| formula | symmetry | system | measured | method | remark | result |
|---|---|---|---|---|---|---|
| C8H7ClO2Ru | P-1 | +3% biaxial strain in the (001) plane | - | HSE06+D3(BJ) | - | calculated Eg^dir 4.017 eV |
| rhombohedral CaBi2HfO6 | #146 | - | - | r²SCAN | - | bulk modulus B 83 GPa |
| tetragonal ordered ZrNbAl0.5Ga0.5 | #107 | - | - | v2-sregTM | - | density of electronic states g(E) within roughly 0.4 eV on either side of the Fermi level 0.862 states/eV per atom |
| triclinic C4H8N3O4P | #1 | - | - | r²SCAN+D3(BJ) | doubtful | orientationally averaged effective hole mass (harmonic average) 4.809 m_e |
| cubic Ne (neon) | #229 | +3% biaxial strain in the (001) plane, other dimensions held | unstrained Ne (solid, Fm-3m): band gap = 21.42 eV (Wannier exciton series limit, exciton absorption spectra) | HSE06+D3 | - | calculated Eg^dir 14.58 eV; mean in-plane normal stress in the tension-positive convention 0.231 GPa |
| trigonal CaAl2SnO6 | #164 | - | - | vdW-DF3-opt2 | - | volume per atom 11 Å^3/atom |
| orthorhombic ordered HgMnS0.5Te1.5 | #47 | - | - | MACE-MPA-0 (machine-learned potential) | without LO-TO splitting | highest optical phonon frequency at Γ 160 cm⁻¹ |
| orthorhombic La4RhAg3 | #25 | - | - | PET-MAD-S 1.6 (machine-learned potential) | - | volume per atom 27 Å^3/atom |
| rhombohedral PbB2HfO6 | #148 | - | - | MACE-MPA-0 (machine-learned potential) | - | bulk modulus B 105 GPa |
| tetragonal ordered Cs0.5Na0.5MgSb0.75As0.25 | #107 | - | - | SCAN | - | CBM effective mass 0.18 m_e |
| hexagonal Zr3Ti3GaBi2 | #189 | +1.6% biaxial strain in the (0001) plane | - | PBEsol | - | volume per atom 20 Å^3/atom |
| orthorhombic C2N2S | #61 | - | - | r²SCAN | - | calculated bandgap 4.0 eV |
| Nb6Co7 mu phase | - | at 10 GPa | - | r²SCAN | - | density of electronic states g(E) within roughly 0.4 eV on either side of the Fermi level 1.066 states/eV per atom; spin polarisation near the Fermi level -13.95 %; max. atomic spin moment ms 1.697 Bohr magnetons |
| CsCl-type iron monosilicide | - | -0.5% uniaxial strain along [001] | - | PET-OMAD-S (machine-learned potential) | - | volume per atom 10 Å^3/atom |
| monoclinic C16H10CdN4S4 | #5 | - | - | LDA | doubtful | orientationally averaged effective hole mass (harmonic average) 3.932 m_e |
| trigonal ordered Al0.5Ga0.5P0.75As0.25 | #156 | - | - | TASK | - | median energy of optical transitions 5.801 eV |
| tetragonal CdMnGe | #129 | - | - | MACE-MPA-0 (machine-learned potential) | - | volume per atom 18 Å^3/atom |
| triclinic ordered Hf3Te0.75S0.25 | #1 | +1.2% biaxial strain in the (001) plane | - | HSE06 | - | density of electronic states g(E) within roughly 0.4 eV on either side of the Fermi level 0.478 states/eV per atom |
| tetragonal K3SeO4F | #140 | +2.25% shear strain between [100] and [001] | - | r²SCAN | - | mean nearest-neighbour (NN) spacing 2.118 angstrom; min. Se–1NN distance 1.653 angstrom; distance from selenium to the furthest atom in its first coordination sphere 1.656 angstrom |
| CdI2-type silicon(IV) sulfide | - | +6.75% shear strain between [0001] and [11-20] | - | r²SCAN | - | orientationally averaged effective hole mass (harmonic average) 0.527 m_e |
| orthorhombic CdSn2Se2Te | #69 | - | - | BEEF-vdW | - | density of electronic states g(E) within roughly 0.4 eV on either side of the Fermi level 0.214 states/eV per atom |
| tetragonal ordered PbSn0.5Si0.5P2 | #82 | - | - | PET-OMat-S (machine-learned potential) | - | volume per atom 26 Å^3/atom |
| C17H15NO4 | P1 | at 3 GPa | C17H15NO4 (P1) at ambient pressure: volume = 10.02 Å³/atom (293 K, diffraction) | r²SCAN+D4 | - | volume per atom 8 Å^3/atom |
| trigonal VSn2Se6 | #162 | - | - | r²SCAN+rVV10 | not the ground state; doubtful | density of electronic states g(E) within roughly 0.2 eV on either side of the Fermi level 0.404 states/eV per atom |